FeCoPt in P3m1 | r2SCAN (remark: doubtful: it includes the strain energy of another functional's geometry) | enthalpy of formation -0.1 eV per atom
Ga7P2As5 in R3m | PBE | enthalpy of formation -0.4 eV per atom
TiNb2CN2 in P3m1 | r2SCAN | enthalpy of formation -1.2 eV per atom
CsCl-type CuTi | r2SCAN (remark: doubtful: it includes the strain energy of another functional's geometry) | enthalpy of formation -0.1 eV per atom [experimental value: CuTi (P4/nmm): formation enthalpy = -0.1153 eV/atom (calorimetry)]
Sr2SbNbTe6 in P-3m1 | MACE-MPA-0 (machine-learned potential) | enthalpy of formation -0.6 eV per atom
NbWP2Cl2 in P-6m2 | PBEsol (remark: doubtful: it includes the strain energy of another functional's geometry) | enthalpy of formation -0.1 eV per atom
GdFe4B4 in P4_2/n | PBE+U | enthalpy of formation -0.5 eV per atom
Pb2BiNbO6 in P4/mmm | PBE | enthalpy of formation -1.5 eV per atom